Computed values

Calculations on MgPbZnSnTe4 [P2/m] with SG4 yield an atomic volume of 27.8 Å3/atom. When ScCuO2 (R-3m) is measured, the optical gap is 3.88 eV (3-layer polytype, powder, UV-vis absorption spectra). Calculations on rhombohedral ScCuO₂ with WC yield a computed bandgap energy of 2.22 eV.